formula & symmetry & case & method & volume [Å³/atom] & measured \\
\hline
Lu3ZnN & P4/mmm & - & PBEsol & 18.5 & - \\
SnGeO3 & R-3 & +2% uniaxial strain along [11-20] & r2SCAN+rVV10 & 14.7 & - \\
C2H12B2N2 & P21/c & - & rVV10 & 7.2 & volume = 7.55 Å³/atom (100 K, diffraction) \\
Pd2VMo2Se10 & P-3m1 & - & rVV10 & 21.5 & - \\